DFT results

compound; symmetry; case; functional; remark; cell volume per atom [Å³/atom]; experiment
SiTa; I-4m2; -; PBEsol; -; 16.5; -
AgCd2GaO4; P2/m; -; MACE-MPA-0 (machine-learned potential); -; 13.0; -
La2RuVO6; P4/mmm; at 2.5 GPa; SevenNet-l3i5 (machine-learned potential); -; 12.4; -
La2FeAlO6; Fm-3m; at p = 12 GPa; PBE+U; doubtful; 11.0; -
Ag4GeCS6; Cm; -; PET-MAD-S 1.6 (machine-learned potential); -; 22.6; -
Pt3Ni5Si4; P3m1; (10-10) biaxial strain, ε = +1.5%; PET-OMat-S (machine-learned potential); -; 13.0; -
Pb2TiZrO6; P4/mmm; -; r²SCAN; -; 13.3; -
VPt2Si3; Pmc21; (001) biaxial strain, ε = +1.2%; PET-OMAD-S (machine-learned potential); -; 14.3; -
ZrHfN2; P-6m2; -; AM05; -; 11.5; -
NiGeC; F-43m; -; r²SCAN; -; 11.7; -
RhNiCu; I4mm; -; SCAN; -; 11.9; -
La2TiRuO6; P4/mmm; at p = 4 GPa; SevenNet-l3i5 (machine-learned potential); -; 12.4; -
WMoSe2Te2; P-6m2; (0001) biaxial strain, ε = +2.4%; LDA; -; 22.5; -
Mn4GaAlC4; C2/m; -; PBE; not the ground state; 10.5; -
LuIn3; Pm-3m; -; rSCAN; -; 23.6; volume 23.59 Å³/atom (diffraction)
Li2FCl; P4/mmm; -; PBEsol; -; 12.7; -